First-principles data

- Sc$_2$Co$_3$Ir [R$\bar{3}$m, rhombohedral]: LDA density of states N(E) averaged over approximately E$_F$ ± 0.2 eV 1.119 states/eV per atom
- Pt$_2$Al$_3$ [I4/mmm, tetragonal], lattice fixed to that of Co$_2$Al$_3$: rSCAN density of states N(E) averaged over approximately E$_F$ ± 0.2 eV 0.189 states/eV per atom
- Ta5Al [Cmmm]: PBEsol density of states N(E) averaged over approximately E$_F$ ± 0.2 eV 0.924 states/eV per atom, Hill shear modulus 63.10 GPa, Young's modulus E in the Hill approximation 170.6 GPa, Voigt-Reuss-Hill Poisson ratio ν$_{VRH}$ 0.352, aggregate compressional wave velocity V$_P$ 4.305 km s⁻¹, polycrystalline shear wave velocity 2.058 km s⁻¹
- TaNi [P4/nmm, tetragonal], +1.5% equibiaxial strain in (001), other strain components zero: LDA density of states N(E) averaged over approximately E$_F$ ± 0.2 eV 0.579 states/eV per atom, mean Fermi velocity ⟨v$_F$⟩ 4.287 10⁵ m/s, E$_{strain}$ 9.851 meV per atom, average in-plane stress (tensile positive) 7.425 GPa
- L21 Co$_2$FeAl, -3.6% [001] uniaxial strain, lateral dimensions fixed: LDA density of states N(E) averaged over approximately E$_F$ ± 0.2 eV 0.618 states/eV per atom, mean Fermi velocity ⟨v$_F$⟩ 3.166 10⁵ m/s, DOS spin polarization near E$_F$ -30.39 %, highest spin moment of any atom 2.489 μ_B, E$_{strain}$ 15.06 meV per atom, applied uniaxial stress (σ > 0 for tension) -12.49 GPa [lab value: CoFe0.5Al0.5 (Pm-3m): ordered moment 2.68 μB (film, 10 nm, for Fe, 300 K, XMCD sum rules)]
- BaVNiP2 [I-4m2], -0.8% biaxial strain in the (110) plane: r²SCAN density of states N(E) averaged over approximately E$_F$ ± 0.2 eV 0.333 states/eV per atom, DOS spin polarization near E$_F$ 54.83 %, highest spin moment of any atom 1.254 μ_B, E$_{strain}$ 1.257 meV per atom, average in-plane stress (tensile positive) -1.325 GPa
- Pd$_2$Cu$_2$Zn [I4/mmm, tetragonal], lattice fixed to that of Pd$_2$Au$_2$Zn: PBEsol density of states N(E) averaged over approximately E$_F$ ± 0.2 eV 0.333 states/eV per atom
- TiGaSi [Cmcm, orthorhombic], ε$_{biax}$ = +1.2% in the (001) plane: r2SCAN+SOC density of states N(E) averaged over approximately E$_F$ ± 0.2 eV 0.489 states/eV per atom, E$_{strain}$ 2.940 meV per atom, average in-plane stress (tensile positive) 2.589 GPa